Simulation summary

Task: estimate the r2SCAN+D3(BJ) result for a 2D sheet of ordered GaSe0.5S0.5 [P63mc] (2 ML) (remark: doubtful).
Answer: electron affinity 3.57 eV

Task: estimate the PET-OMat-S (machine-learned potential) result for a 2D sheet of MoSeTe [P3m1] (1 layer thick) (remark: doubtful: it includes the strain energy of another functional's geometry).
Answer: formation energy per atom -0.46 eV/atom

Q: What does PBE give for the (110) surface of B2 CoAl [Pm-3m] (6.0 Å film)?
A: The electron work function is 4.81 eV.

Task: estimate the LDA result for h-TiAl2(0 1 0) (slab thickness = 17.9 Å).
Answer: specific surface energy 1.82 J/m²

Task: estimate the PET-OMat-S (machine-learned potential) result for Sn3CdZnSe5 [Cm].
Answer: highest Γ-point phonon frequency of the simulation cell 167.6 cm-1

Q: What does PBE give for a sheet of Mg2Sb2SeS5 (remark: doubtful)?
A: The ionization energy is 6.20 eV.

Q: What does GFN1-xTB (tight binding) give for NbWS2Se2 [P3m1]?
A: The density of states within about 0.4 eV of the Fermi energy is 0.527 states/eV per atom.

Task: estimate the PBEsol result for the (11-20) surface of TlInS2-III [P63/mmc] (7.7 Å film).
Answer: average nearest-neighbor distance ⟨dNN⟩ 2.654 angstrom, slab thickness between the outermost nuclei 6.479 angstrom and minimum nearest-neighbour distance 2.478 angstrom

Q: What does PBE0 give for monoclinic Ga2Se3?
A: The theoretical widest DOS gap near the Fermi level EF is 2.795 eV and the theoretical gap between the highest occupied and lowest unoccupied levels is 2.795 eV.
Measurements on Ga2Se3 (Cc) find a band gap of 1.98 eV (β, 300 K, electrical).

Task: estimate the PBE result for ordered Sn0.1875Si0.1875Ge0.625 [Imm2].
Answer: cell length a 8.332 angstrom, length of lattice vector b 8.334 angstrom and c 11.70 angstrom

Q: What does PBEsol give for neutral Al on the P site in zinc-blende AlP [F-43m] (32-site supercell)?
A: The largest single-site spin moment (m_max) is 0.256 μB.

Task: estimate the MACE-MPA-0 (machine-learned potential) result for anti-CdI2-type Ag2O(11-20) (slab thickness = 12.8 Å).
Answer: specific surface energy 0.80 J/m²

Q: What does HSE06@PBE give for a 2D sheet of 3R-ZrCl2 (5 ML) (remark: doubtful)?
A: The ionization energy is 4.02 eV.

Q: What does PET-OMAD-S (machine-learned potential) give for a Cl atom occupying a Se lattice site in Cu3Se2 [Cm] (on 1 of 12 sublattice sites)?
A: The energy of substitution is -0.01 eV.

Q: What does PBEsol give for ZrSnGe2O8 [P-1]?
A: The me* is 0.31 m_e.

Task: estimate the optB88-vdW result for wurtzite ZnO [P63mc].
Answer: atomic volume 12.1 Å³ per atom
Experimentally, it has a volume of 11.90 Å³/atom (293 K, diffraction).